r²SCAN+rVV10 predicts that HfZrSi2O8 (Pmmm) has a volume of 10.4 Å³ per atom. r2SCAN predicts that chalcopyrite CGSe (at 3 gigapascals) has a volume of 21.0 Å³ per atom. Measurements on CuGaSe2 (I-42d) at ambient pressure find a volume of 21.76 Å³/atom (293 K, diffraction). r2SCAN predicts that famatinite-type Ga0.75Al0.25As has a volume of 22.8 Å³ per atom. SCAN predicts that MgW (Cmmm) (+1.5% biaxial strain in the (001) plane) has a volume of 16.8 Å³ per atom. Experimentally, unstrained MgW (P2/c) has a volume of 32.58 Å³/atom (diffraction). LDA predicts that ordered Cd0.75Zn0.25Se0.25Te0.75 (R3m) (at 0.5 gigapascals) has a volume of 30.0 Å³ per atom. SevenNet-l3i5 (machine-learned potential) predicts that Co4DyFe (P-6m2) (biaxial ε∥ = +0.5%, (0001) plane) has a volume of 14.0 Å³ per atom. PBE predicts that AsGa5InP5 (P3m1) (under uniaxial strain of +2% in the [0001] direction) has a volume of 22.5 Å³ per atom. PBEsol gives C-type lutetium sesquioxide (remark: doubtful) a volume of 13.7 Å³ per atom. In experiments on it, the volume is 14.04 Å³/atom (diffraction). PBEsol predicts that Ga3AlAsP2Sb (Amm2) has a volume of 22.7 Å³ per atom. PET-OMAD-S (machine-learned potential) gives ordered Cd0.5Hg0.5S (R3m) (biaxial ε∥ = -2.4%, (0001) plane) a volume of 24.4 Å³ per atom. MACE-MPA-0 (machine-learned potential) predicts that CoFe6Ni5 (P4/mmm) (biaxial ε∥ = +1%, (001) plane) has a volume of 11.5 Å³ per atom. SevenNet-l3i5 (machine-learned potential) gives ordered Hf0.5Zr0.5Si (Pmc21) a volume of 17.5 Å³ per atom. vdW-DF2 predicts that HfO2 (P42/nmc) has a volume of 12.0 Å³ per atom. Measurements on HfO2 (P21/c) find a volume of 11.53 Å³/atom (diffraction). PET-OMat-S (machine-learned potential) predicts that rock-salt barium monotelluride (Fm-3m) (under uniaxial strain of -4.5% in the [111] direction) has a volume of 43.9 Å³ per atom. In the lab, unstrained BaTe (Fm-3m) shows a volume of 42.62 Å³/atom (diffraction). PET-OMat-S (machine-learned potential) predicts that CaCo4Si4Zr (C2/m) (under uniaxial strain of -2.25% in the [010] direction) has a volume of 14.1 Å³ per atom. PET-MAD-S 1.6 (machine-learned potential) predicts that BaCuO4Pb (I4mm) (biaxial ε∥ = +2.25%, (100) plane) has a volume of 14.4 Å³ per atom.